DFT results

In the lab, SnHf2C (P63/mmc) shows a = 3.321, c = 14.37 Å (211 MAX phase, hexagonal, powder, 300 K, energy-dispersive synchrotron XRD).
Q: What does PBE give for SnHf2C MAX phase (P63/mmc)?
A: The lattice parameter a is 3.337 Å and the unit cell dimension c is 14.553 Å.

As measured, CrBr3 (R-3) has a highest zone-centre phonon of 278 cm⁻¹ (rhombohedral BiI3 type, single crystal, Raman spectroscopy).
Q: What does PET-OMat, harmonic, on a structure that the potential relaxed and DFT didn't give for rhombohedral CrBr3 (remark: without LO-TO splitting)?
A: The highest Γ-point phonon frequency is 285 cm⁻¹.

Task: estimate the PBEsol result for Rb2ZrF6 (rubidium zirconium fluoride) (P-3m1) (remark: without LO-TO splitting).
Answer: highest Γ-point phonon frequency 569 cm⁻¹

Q: What does r2SCAN0 give for AlTi4N3 (aluminum titanium nitride) (P63/mmc)?
A: The elastic stiffness c33 is 421 GPa, the elastic stiffness c44 is 181 GPa and the elastic stiffness c66 is 164 GPa.

As measured, GdScS3 (Pnma) has a band gap of 2.1 eV (optical band gap).
Q: What does HSE06 give for GdScS3 (Pnma) (on the r2SCAN structure)?
A: The theoretical electronic band gap is 2.8 eV.

Experiment gives CdYb2S4 (Fd-3m) a = 11.068 Å (spinel).
Q: What does PBE give for spinel CdYb2S4?
A: The lattice parameter a is 11.205 Å.

Task: estimate the vdW-DF-cx result for NdVO4 (I41/amd).
Answer: formation energy per atom -3.1 eV/atom

In experiments on Cr2ZnS4 (Fd-3m), the volume is 17.78 Å³/atom (diffraction).
Q: What does PBE+D3 give for spinel Cr2ZnS4 (remark: D3 may have made this false)?
A: The atomic volume is 18 Å3/atom.

Task: estimate the HSEsol result for Li6Rb5B11O22 (C2).
Answer: formation energy per atom -2.5 eV/atom

Measurements on Bi4Ge3O12 (I-43d) find an electronic permittivity of 4.335 (cubic eulytite, single crystal, 300 K, IR reflectivity).
Task: estimate the HSE06 result for Bi4Ge3O12 (I-43d).
Answer: ε_inf 3.87

Experimentally, As2S3 (P21/c) has a = 4.263, b = 9.606, c = 12.184 Å (monoclinic alpha (orpiment), 300 K, P21/c setting, synchrotron powder XRD, on the paper's own axes).
Task: estimate the PBE result for orpiment (As2S3) (remark: it relaxed far from the starting structure).
Answer: lattice parameter a 4.660 Å, lattice constant b 11.146 Å, unit cell dimension c 12.220 Å and lattice angle β 112.13 °

When DyFeO3 (Pnma) is measured, a = 5.596, b = 7.629, c = 5.301 Å (293 K, diffraction, on the paper's own axes).
Q: What does r2SCAN0 give for DyFeO3 (Pnma)?
A: The lattice parameter a is 5.559 Å, the lattice constant b is 7.571 Å and the unit cell dimension c is 5.250 Å.

In the lab, CoP3 (Im-3) shows a = 7.707 Å (skutterudite, 298 K).
Task: estimate the r2SCAN+rVV10 result for CoP3 skutterudite.
Answer: lattice parameter a 7.675 Å

Q: What does SCAN give for kagome Bi5Ti3Cs?
A: The elastic stiffness c33 is 18.4 GPa, the elastic stiffness c44 is 10.3 GPa and the elastic stiffness c66 is 26.1 GPa.

Task: estimate the PBE result for PrFe4P12 (praseodymium iron phosphide) (Im-3).
Answer: formation energy per atom -0.6 eV/atom

Experiment gives CsDyCdSe3 (Cmcm) a = 4.242, b = 15.827, c = 11.083 Å (153 K, diffraction, on the paper's own axes).
Task: estimate the rev-vdW-DF2 result for CsDyCdSe3 (cesium dysprosium cadmium selenide) (Cmcm).
Answer: lattice parameter a 4.246 Å, lattice constant b 15.851 Å and unit cell dimension c 11.052 Å

Q: What does BEEF-vdW give for 1T-VSe2 (P-3m1)?
A: The formation energy per atom is -0.7 eV/atom.

Task: estimate the vdW-DF3-opt2 result for cubic Laves phase Ir2Lu.
Answer: formation energy per atom -0.8 eV/atom

Q: What does r2SCANh give for MnCoNiLi3O6 (C2)?
A: The lattice parameter a is 4.939 Å, the lattice constant b is 8.529 Å, the unit cell dimension c is 4.995 Å and the lattice angle β is 109.40 °.

Measurements on InNd4SbS9 (P43212) find a = 10.072, c = 27.829 Å (293 K, diffraction).
Task: estimate the LDA result for InNd4SbS9 (P43212).
Answer: lattice parameter a 9.935 Å and unit cell dimension c 27.494 Å

Experiment gives NaBr (Fm-3m) a volume of 26.65 Å³/atom (305 K, diffraction).
Task: estimate the vdW-DF2 result for rock-salt NaBr (Fm-3m).
Answer: atomic volume 28 Å3/atom

Task: estimate the PBE result for CeS (cerium sulfide) (Fm-3m).
Answer: magnetic moment per atom 0.0 Bohr magnetons per atom

In experiments on TbB4 (P4/mbm), the volume is 10.22 Å³/atom (diffraction).
Task: estimate the MS2 result for TbB4 (terbium boride) (P4/mbm).
Answer: atomic volume 10 Å3/atom

Task: estimate the AM05 result for BiTl2P2S7 (C2/c).
Answer: lattice parameter a 23.374 Å, lattice constant b 6.696 Å, unit cell dimension c 19.198 Å and lattice angle β 120.02 °